Simulation summary

| Crystal | Symmetry | Case | Functional | Remark | Result | measured |
|---|---|---|---|---|---|---|
| RbBaI3 | Pnma | lattice fixed to that of RbPbI3 | DFT-PBEsol | doubtful | reciprocal of the direction-averaged inverse hole effective mass 1.132 m_e | - |
| CsNaMgSe2 | P-4m2 | - | DFT-PBEsol | - | ρ 3.528 g/cc; average nearest-neighbour interatomic distance 2.928 Å; lattice parameter a 4.732 Å; lattice parameter c 7.108 Å; average nearest-neighbor distance at the 8-coordinate Na site 3.289 Å | - |
| α-magnesium antimonide | - | - | DFT-PBE | - | ρ 3.948 g/cc; average nearest-neighbour interatomic distance 2.904 Å; lattice parameter a 4.599 Å; lattice parameter c 7.265 Å; average nearest-neighbor distance at the 7-coordinate Sb site 2.981 Å | density 4.088 g/cm³ (α), a = 4.582, c = 7.243 Å (α, La2O3 type) |
| CoNiIn2 | P4/mmm | biaxial ε∥ = -0.8%, (001) plane | MACE-MPA-0 (machine-learned potential) | - | lowest q = 0 optical phonon frequency ν_opt (minus sign if imaginary) 103.4 cm^-1 | - |
| ordered Sn0.875Si0.125 | P3m1 | biaxial ε∥ = -1.5%, (0001) plane | SevenNet-0 (machine-learned potential) | - | strain energy per atom 2.966 meV/atom; half-trace of the in-plane stress tensor (compression negative) -0.928 GPa | - |
| hcp copper | P63/mmc | - | DFT-PBEsol | - | lowest q = 0 optical phonon frequency ν_opt (minus sign if imaginary) 109.1 cm^-1 | - |
| CaCuF4 | I4/mcm | - | DFT-PBEsol | - | atomic volume 12 A^3/atom | volume 12.43 Å³/atom (diffraction) |
| BiRuTi2O6 | R3 | - | DFT (LDA) | doubtful: it includes the strain energy of another functional's geometry | enthalpy of formation -2.2 eV/atom | - |